Calculated properties

* nickel orthosilicate (Ni2SiO4) (No. 227), temperature: 300: Boltzmann equation in r2SCAN+U (remark: without scattering by spins) κl,avg at T = 300 K from r²SCAN+U 29.1 W m-1 K-1, smallest principal value of the lattice thermal conductivity tensor at 300 K from the Boltzmann transport equation with r²SCAN+U 29.13 W m-1 K-1, κL,max/κL,min at 300 K from the r²SCAN+U phonon BTE 1.00
* 2H delafossite cuprous chromite, temperature: 300: Boltzmann equation in r2SCAN+U (remark: without scattering by spins) κl,avg at T = 300 K from r²SCAN+U 67.8 W m-1 K-1, smallest principal value of the lattice thermal conductivity tensor at 300 K from the Boltzmann transport equation with r²SCAN+U 62.82 W m-1 K-1, κL,max/κL,min at 300 K from the r²SCAN+U phonon BTE 1.24 [expt.: CuCrO2 (R-3m): thermal conductivity 5.5 W/(m K) (polycrystal, 300 K)]
* W4SiO12 (No. 15), temperature: 300: Boltzmann equation in r2SCAN+U (remark: without scattering by spins) κl,avg at T = 300 K from r²SCAN+U 0.93 W m-1 K-1, smallest principal value of the lattice thermal conductivity tensor at 300 K from the Boltzmann transport equation with r²SCAN+U 0.88 W m-1 K-1, κL,max/κL,min at 300 K from the r²SCAN+U phonon BTE 1.13
* Zn4MnO5 (zinc manganese oxide) (No. 119), temperature: 300: Boltzmann equation in r2SCAN+U (remark: without scattering by spins) κl,avg at T = 300 K from r²SCAN+U 29.5 W m-1 K-1, smallest principal value of the lattice thermal conductivity tensor at 300 K from the Boltzmann transport equation with r²SCAN+U 25.04 W m-1 K-1, κL,max/κL,min at 300 K from the r²SCAN+U phonon BTE 1.27
* NiAlBO4 (No. 62), temperature: 300: Boltzmann equation in r2SCAN+U (remark: without scattering by spins) κl,avg at T = 300 K from r²SCAN+U 17.2 W m-1 K-1, smallest principal value of the lattice thermal conductivity tensor at 300 K from the Boltzmann transport equation with r²SCAN+U 11.39 W m-1 K-1, κL,max/κL,min at 300 K from the r²SCAN+U phonon BTE 1.79
* tristrontium tungstate (Sr3WO6) (No. 62), temperature: 300: Boltzmann equation in r2SCAN+U κl,avg at T = 300 K from r²SCAN+U 1.39 W m-1 K-1, smallest principal value of the lattice thermal conductivity tensor at 300 K from the Boltzmann transport equation with r²SCAN+U 1.35 W m-1 K-1, κL,max/κL,min at 300 K from the r²SCAN+U phonon BTE 1.08, mode-averaged phonon linewidth normalized by frequency at 300 K in r2SCAN with a Hubbard U correction 3.9 %, relative contribution of phonon coherences to the lattice thermal conductivity at 300 K (BTE, r2SCAN+U) 40.82 %
* Tl4TiSnO6 (thallium titanium tin oxide) (No. 31), temperature: 300: Boltzmann equation in r2SCAN+U κl,avg at T = 300 K from r²SCAN+U 0.87 W m-1 K-1, smallest principal value of the lattice thermal conductivity tensor at 300 K from the Boltzmann transport equation with r²SCAN+U 0.57 W m-1 K-1, κL,max/κL,min at 300 K from the r²SCAN+U phonon BTE 2.30, mean fractional linewidth ⟨Γ/ω⟩ at T = 300 K from the r2SCAN+U phonon Boltzmann equation 6.20 %, relative contribution of phonon coherences to the lattice thermal conductivity at 300 K (BTE, r2SCAN+U) 27.69 %
* Mg15CoO16 (magnesium cobalt oxide) (No. 166), temperature: 300: Boltzmann equation in r2SCAN+U (remark: without scattering by spins) κl,avg at T = 300 K from r²SCAN+U 26.8 W m-1 K-1
* CuTaO3 (R-3c), temperature: 300: Boltzmann equation in r2SCAN+U κl,avg at T = 300 K from r²SCAN+U 5.42 W m-1 K-1, smallest principal value of the lattice thermal conductivity tensor at 300 K from the Boltzmann transport equation with r²SCAN+U 5.10 W m-1 K-1, κL,max/κL,min at 300 K from the r²SCAN+U phonon BTE 1.19, mode-averaged phonon linewidth normalized by frequency at 300 K in r2SCAN with a Hubbard U correction 3.9 %, relative contribution of phonon coherences to the lattice thermal conductivity at 300 K (BTE, r2SCAN+U) 10.90 %
* Cu3CoRh2O6 (C2/m), temperature: 300: Boltzmann equation in r2SCAN+U κl,avg at T = 300 K from r²SCAN+U 46.2 W m-1 K-1, smallest principal value of the lattice thermal conductivity tensor at 300 K from the Boltzmann transport equation with r²SCAN+U 40.25 W m-1 K-1, κL,max/κL,min at 300 K from the r²SCAN+U phonon BTE 1.37, mean fractional linewidth ⟨Γ/ω⟩ at T = 300 K from the r2SCAN+U phonon Boltzmann equation 0.71 %, relative contribution of phonon coherences to the lattice thermal conductivity at 300 K (BTE, r2SCAN+U) 0.47 %
* Sr4HgMn2O9 (P321), temperature: 300: Boltzmann equation in r2SCAN+U (remark: without scattering by spins) κl,avg at T = 300 K from r²SCAN+U 2.09 W m-1 K-1, smallest principal value of the lattice thermal conductivity tensor at 300 K from the Boltzmann transport equation with r²SCAN+U 1.60 W m-1 K-1, κL,max/κL,min at 300 K from the r²SCAN+U phonon BTE 1.92
* NiGe(BO3)2 (No. 148), temperature: 300: Boltzmann equation in r2SCAN+U (remark: without scattering by spins) κl,avg at T = 300 K from r²SCAN+U 21.2 W m-1 K-1, smallest principal value of the lattice thermal conductivity tensor at 300 K from the Boltzmann transport equation with r²SCAN+U 17.07 W m-1 K-1, κL,max/κL,min at 300 K from the r²SCAN+U phonon BTE 1.36
* Zn7NiO8 (zinc nickel oxide) (No. 160), temperature: 300: Boltzmann equation in r2SCAN+U (remark: without scattering by spins) κl,avg at T = 300 K from r²SCAN+U 3.60 W m-1 K-1, smallest principal value of the lattice thermal conductivity tensor at 300 K from the Boltzmann transport equation with r²SCAN+U 3.46 W m-1 K-1, κL,max/κL,min at 300 K from the r²SCAN+U phonon BTE 1.04
* Ni6PtO8 (nickel platinum oxide) (No. 225), temperature: 300: Boltzmann equation in r2SCAN+U (remark: without scattering by spins) κl,avg at T = 300 K from r²SCAN+U 17.3 W m-1 K-1, smallest principal value of the lattice thermal conductivity tensor at 300 K from the Boltzmann transport equation with r²SCAN+U 17.28 W m-1 K-1, κL,max/κL,min at 300 K from the r²SCAN+U phonon BTE 1.00
* Mg3CoO4 (magnesium cobalt oxide) (No. 166), temperature: 300: Boltzmann equation in r2SCAN+U (remark: without scattering by spins) κl,avg at T = 300 K from r²SCAN+U 20.3 W m-1 K-1, smallest principal value of the lattice thermal conductivity tensor at 300 K from the Boltzmann transport equation with r²SCAN+U 14.91 W m-1 K-1, κL,max/κL,min at 300 K from the r²SCAN+U phonon BTE 1.54
* iron antimonate (FeSbO4) (No. 65), temperature: 300: Boltzmann equation in r2SCAN+U (remark: without scattering by spins) κl,avg at T = 300 K from r²SCAN+U 29.2 W m-1 K-1, smallest principal value of the lattice thermal conductivity tensor at 300 K from the Boltzmann transport equation with r²SCAN+U 18.18 W m-1 K-1, κL,max/κL,min at 300 K from the r²SCAN+U phonon BTE 2.30